- Pt7Sb2Y (I4/mmm): r²SCAN bulk modulus 175 GPa
- HfTe3Tl2 (P2_1/m): r²SCAN bulk modulus 24 GPa
- O3SnSr (R-3): r²SCAN bulk modulus 124 GPa
- ordered In0.125Al0.875Sb (F-43m): r²SCAN+rVV10 bulk modulus 56 GPa
- Ge7Ni4Sc4 (I4/mmm): r²SCAN bulk modulus 130 GPa
- Mn2RbTe4 (P2/m): r²SCAN bulk modulus 20 GPa
- Gd2MgO4 (Pnma): r²SCAN bulk modulus 86 GPa
- As2ScZr (R-3m): r²SCAN bulk modulus 108 GPa
- Ge3Li2Sr2 (Cmcm): PBEsol bulk modulus 40 GPa
- Y2TiAl3 (R-3m): PBEsol bulk modulus 83 GPa
- Ho2HgPb3 (Amm2): r²SCAN bulk modulus 58 GPa
- SnSiTe3 (P-31m): r²SCAN bulk modulus 19 GPa
- InGaAl2O6 (C2/c): r²SCAN bulk modulus 125 GPa
- BaAg4Te3 (P4/mmm): r²SCAN+rVV10 bulk modulus 49 GPa
- C3CdTi4 (P6_3/mmc): r²SCAN bulk modulus 164 GPa
- K2MoO4 (C2/m): r²SCAN bulk modulus 33 GPa
- Ag2Ta4O11 (R-3c): r²SCAN bulk modulus 187 GPa
- CuLaSi (P6_3/mmc): r²SCAN bulk modulus 87 GPa
- CuPdSr (Imma): r²SCAN bulk modulus 75 GPa
- MoNTa (P4/nmm): PBEsol bulk modulus 329 GPa
- Mn6SmSn6 (P6/mmm): r²SCAN bulk modulus 63 GPa
- AuBiPd4 (C2/m): LDA bulk modulus 182 GPa
- SnTl3Zr12 (Pmmm): r²SCAN bulk modulus 103 GPa
- CsPrS2 (P6_3/mmc): r²SCAN+rVV10 bulk modulus 43 GPa
- alpha-SrSiO3 (C2/c): r²SCAN bulk modulus 80 GPa; vs lab value: SrSiO3 (Pm-3m): bulk modulus = 211 GPa (diamond-anvil cell P-V data)
- wurtzite-derived Zn2SbN3 (Cmc21): r²SCAN bulk modulus 148 GPa
- GaGePt4Sc2 (P4/mmm): r²SCAN bulk modulus 168 GPa
- Ta (R-3m): r²SCAN bulk modulus 203 GPa; vs lab value: Ta (bcc, Im-3m): bulk modulus = 194 GPa (ultrasonic)
- K2PtO2 (Immm): r²SCAN bulk modulus 63 GPa
- Ga2LuNi (Cmcm): r²SCAN bulk modulus 112 GPa
- FeV3 (Pm-3n): r²SCAN bulk modulus 182 GPa
- Li2NiO8W2 (P-1): r²SCAN+U bulk modulus 126 GPa